Simulation summary

HISS gives C11b Cr2Al (I4/mmm) a theoretical bandgap of 0.00 eV.

DFT (r2SCAN) predicts that Ba<sub>6</sub>Se<sub>3</sub>TeS<sub>2</sub> (#12) (-1% (001) biaxial strain) has a low-frequency dielectric constant of 13.1.

r²SCANh gives AgScSe<sub>2</sub> (#122) a theoretical bandgap of 2.52 eV.

DFT (r2SCAN) predicts that CdHg<sub>6</sub>Se<sub>7</sub> (#160) has a lowest optical phonon frequency at Γ (imaginary shown as negative) of 13.80 cm⁻¹.

DFT (PBEsol) gives Sc3ZnAlIn (I4/mmm) a B<sub>0</sub> of 80 GPa.

hybrid DFT (HSE06) predicts that Ti<sub>2</sub>InC MAX phase (remark: without LO-TO splitting) has a highest-frequency Γ mode without LO–TO splitting of 651 cm⁻¹.

G0W0+BSE gives Al6TeO12 (R-3) a lowest direct exciton binding energy of 1.050 eV and a refractive index at λ = 589 nm from the Bethe–Salpeter equation of 1.861.

DFT (r2SCAN) gives PdPtSb (F-43m) a ΔH<sub>f</sub> of -0.28 eV per atom.

r²SCAN+D3(BJ)-ATM predicts that Rb<sub>2</sub>KTeH (#123) (+3% axial strain along [100] at fixed cross-section) has a lowest optical phonon frequency at Γ (imaginary shown as negative) of 36.03 cm⁻¹, a mean clamped-ion dielectric constant of 3.572 and a n<sub>∞</sub> (orientational average) of 1.890.

hybrid DFT (HSE06) gives MgCd2SeSTe (Cm) (+3% (001) biaxial strain, out-of-plane dimension fixed) a lowest optical phonon frequency at Γ (imaginary shown as negative) of 52.50 cm⁻¹.

DFT (r2SCAN) predicts that ordered K<sub>0.5</sub>Na<sub>0.5</sub>Mg<sub>0.25</sub>Zn<sub>0.75</sub>P (#42) (uniaxial strain ε = +1% along [100]) has a lowest optical phonon frequency at Γ (imaginary shown as negative) of 94.56 cm⁻¹.

rVV10 predicts that Ta<sub>2</sub>Se (#129) (uniaxial strain ε = +1.6% along [100]) has a volume per atom of 19.9 Å3/atom. Experiment gives unstrained Ta2Se (P4/nmm) a volume of 18.67 Å³/atom (diffraction).

hybrid DFT (HSE06) predicts that Ta2Mo (Cmcm) has a theoretical bandgap of 0.00 eV.

PET-OMat-S (machine-learned potential) predicts that Ti<sub>6</sub>AgGa (#187) has a B<sub>0</sub> of 109 GPa.

GFN1-xTB (tight binding) predicts that Ti<sub>6</sub>C (#162) (remark: without LO-TO splitting) has a highest-frequency Γ mode without LO–TO splitting of 448 cm⁻¹.

rev-vdW-DF2 predicts that TaAs (tantalum monoarsenide) (#109) has a volume per atom of 17.4 Å3/atom.

MS1 gives NbAl (#65) a volume per atom of 16.7 Å3/atom.

DD-RSH-CAM+SOC gives Ba<sub>2</sub>Cu<sub>2</sub>Cd<sub>2</sub>S<sub>5</sub> (#12) (uniaxial strain ε = -2% along [001]) a theoretical E<sub>g</sub> (direct) of 2.687 eV. Experimentally, unstrained Ba2Cu2Cd2S5 (C2/m) has a band gap of 2.21 eV (UV-vis diffuse reflectance).

rVV10 predicts that WTi2S5Te (P3m1) (on the lattice of WMo2S5Te) has a density of states within about 0.2 eV of the Fermi energy of 0.552 states/eV per atom, a spin polarisation in the vicinity of the Fermi level of 30.15 % and a largest on-site spin moment of 0.372 μB.

hybrid DFT (HSE06) gives CdPbF<sub>6</sub> (#148) (+1.5% (0001) biaxial strain) (remark: doubtful: it relaxed to a cell whose proportions differ from the given one's by over 8%) a theoretical bandgap of 4.21 eV.

DFT (r2SCAN) predicts that Nb<sub>2</sub>VWAl<sub>2</sub> (#12) has a density of 8.195 g cm⁻³, an average nearest-neighbor distance of 2.683 Å, a V–neighbour distance averaged over the 6 closest atoms of 2.549 Å and a W–neighbour distance averaged over the 6 closest atoms of 2.572 Å.

DFT (r2SCAN) gives AuIn (I41/amd) a density of states within about 0.2 eV of the Fermi energy of 0.367 states/eV per atom and an average v<sub>F</sub> of 11.23 10⁵ m/s.

DFT (LDA) gives HfO2 (P42/nmc) (+3.6% shear strain between [001] and [110]) a lowest optical phonon frequency at Γ (imaginary shown as negative) of 104.8 cm⁻¹.

rMS-RPBEl gives PtNi<sub>2</sub>Pb (#119) a volume per atom of 14.7 Å3/atom.